{"formula": "Co8 Ga3 Ge1 Mn4", "sg": "R3̄m, No. 166", "xc": "r²SCAN", "formation energy [eV per atom]": -0.24}
{"formula": "zinc-blende BAs", "xc": "PBEsol", "formation energy [eV per atom]": -0.04}
{"formula": "Ag1 I4 In1", "sg": "P2/c, No. 13", "xc": "r2SCAN+rVV10", "formation energy [eV per atom]": -0.46}
{"formula": "Gd3 Mo1 O7", "sg": "P2₁2₁2₁, No. 19", "xc": "r2SCAN+U", "formation energy [eV per atom]": -3.31}
{"formula": "Sc2Co", "sg": "I4/mcm", "xc": "r²SCAN", "formation energy [eV per atom]": -0.13, "observed": "formation enthalpy -80.09 kJ/mol (powder, direct synthesis calorimetry)"}
{"formula": "Al2 S3", "sg": "R3̄c, No. 167", "xc": "r²SCAN", "formation energy [eV per atom]": -1.21, "observed": "Al2 S3 (P61): formation enthalpy -724 kJ/mol (single crystal, 298 K)"}
{"formula": "Na2 Ni1 Se2", "sg": "Cmc2₁, No. 36", "xc": "r²SCAN", "formation energy [eV per atom]": -0.88}
{"formula": "As1 Ta1", "sg": "I4₁md, No. 109", "xc": "r²SCAN", "formation energy [eV per atom]": -0.64}
{"formula": "stannite-type Cu₂ZnSiS₄", "xc": "r²SCAN", "formation energy [eV per atom]": -0.68}
{"formula": "F4 Mn1 Rb1", "sg": "P2₁/c, No. 14", "xc": "r2SCAN+U", "formation energy [eV per atom]": -2.97}
{"formula": "SrCa3Pt", "sg": "Cmmm", "xc": "r²SCAN", "formation energy [eV per atom]": -0.49}
{"formula": "O12 Sr3 Ta4", "sg": "Im3̄, No. 204", "xc": "r²SCAN", "formation energy [eV per atom]": -3.23}